First-principles data

formula & symmetry & theory & mean atomic volume [A^3/atom] & experiment \\
\hline
monoclinic AgBaS$_5$ & C2/c, No. 15 & r²SCAN+rVV10 & 24.2 & - \\
francium indium iodide (FrIn3I8) & P-3m1 & r²SCAN+rVV10 & 57.4 & - \\
tetragonal Co$_4$LaCaP$_4$ & P4/mmm, No. 123 & DFT-r2SCAN & 15.0 & - \\
perfluoropentacene (C$_{22}$F$_{14}$) & P2$_1$/c, No. 14 & r²SCAN+rVV10 & 10.4 & volume = 11.07 Å³/atom (173 K, diffraction) \\
K2BaCdP2 & Pmc21 & r²SCAN+rVV10 & 28.2 & - \\
hexagonal Sc$_4$BiN$_2$S & P-6m2, No. 187 & DFT-r2SCAN & 16.0 & - \\
monoclinic Al$_3$Zr$_2$Si$_2$ & C2/m, No. 12 & DFT-r2SCAN & 16.7 & - \\
tetragonal BiGa$_4$Sb$_2$Te & I-42m, No. 121 & r²SCAN+rVV10 & 30.6 & - \\